[GGA-PBEsol] thortveitite-type yttrium disilicate, +1.5% strain applied along the [010] axis: atomic volume = 13 Å³ per atom [experiment: unstrained Y2Si2O7 (C2/m): volume 12.92 Å³/atom (280 K, diffraction)]
[r²SCAN] Ag2PdBr4 [P4/mmm]: calculated min. direct gap = 0.978 eV
[GGA-PBEsol] orthorhombic bismuth oxybromide [No. 62], (001)-plane biaxial strain: +1.5%: calculated min. direct gap = 2.854 eV [experiment: unstrained BiOBr (P4/nmm): smallest direct gap 3.0 eV (293 K, optical absorption)]
[rSCAN] trigonal silicon carbide [No. 156]: DOS within ~0.2 eV of EF = 0.252 states/eV per atom
[GGA-PBE] orthorhombic TlAlZr2O6 [No. 38]: atomic volume = 19 Å³ per atom
[r²SCAN] orthorhombic LaAu [No. 63], (001)-plane biaxial strain: -1%: maximum first-shell La–neighbour separation r_max = 3.217 angstrom, strain component in the direction normal to (001) = 1.206 %
[LDA] FeSe [P63/mmc], no spin (remark: doubtful: it includes the strain energy of another functional's geometry): energy relative to the ferromagnetically initialized state = -70.20 meV per Fe atom
[GGA-PBEsol] tetragonal PtCu [No. 123], under 9 GPa pressure: lowest zone-center optical phonon frequency (negative if imaginary) = 187.0 cm^-1
[GGA-PBEsol] monoclinic germanium dioxide [No. 15], +1% biaxial (001) strain at constant perpendicular cell length: elastic strain energy = 0.368 meV atom⁻¹, average of the two in-plane principal stresses (tension taken as positive) = 0.749 GPa
[GGA-PBEsol] tetragonal CaCu2O4 [No. 88], -4.5% biaxial (001) strain at constant perpendicular cell length: me* = 2.44 m0
[PET-OMat-S (machine-learned potential)] L12 LaPb3 [No. 221]: bulk modulus B = 44 GPa
[TASK] orthorhombic K2CuSb [No. 63], (001)-plane biaxial strain: -2%: calculated min. direct gap = 1.963 eV
[GGA-PBEsol] rhombohedral zinc silicon nitride [No. 166]: me* = 0.43 m0
[GGA-PBE] Zr3Ti5Si8 [Pmm2]: maximum first-shell Si–neighbour separation r_max = 3.265 angstrom
[GGA-PBEsol] Hf4SnSe10, ultrathin sheet (remark: doubtful: the gap is so narrow that the bands may be inverted): me* = 0.28 m0
[GGA-PBE] cubic WMn2Al [No. 225]: atomic volume = 13 Å³ per atom
[PBE+D3(BJ)] hexagonal WTi2ReS8 [No. 187]: lattice parameter along the a axis = 3.233 angstrom, cell parameter along the c axis = 23.40 angstrom, density ρ = 5.662 g/cm3, avg. NN distance rNN = 2.407 angstrom
[MACE-MPA-0 (machine-learned potential)] monoclinic LiLa2RuO6 [No. 14] (remark: not the ground state): atomic volume = 13 Å³ per atom [experiment: volume 12.20 Å³/atom (diffraction)]
[GGA-PBEsol] cuprite-type silver oxide, +0.75% strain applied along the [110] axis (remark: without LO-TO splitting): highest Γ-point phonon frequency = 569 cm^-1 [experiment: unstrained Ag2O (Pn-3m): highest zone-centre phonon 540 cm⁻¹ (powder, 300 K, far-infrared absorption)]
[GGA-PBE] monoclinic ordered Sn0.5Ge1.5SiN4 [No. 6], +4.5% shear deformation between [001] and [010]: calculated min. direct gap = 2.064 eV
[PBE+U] monoclinic Li3Mn2F7 [No. 15]: largest local spin magnetic moment μ_spin = 4.670 μB
[GGA-PBEsol] hexagonal NaYPd10 [No. 191], +1.6% strain applied along the [0001] axis: average transverse strain = -0.467 %
[PET-OMat-S (machine-learned potential)] LiCr3O8 [Pnnm] (remark: not the ground state): atomic volume = 12 Å³ per atom
[r²SCAN] orthorhombic In2BSb3 [No. 44]: atomic volume = 29 Å³ per atom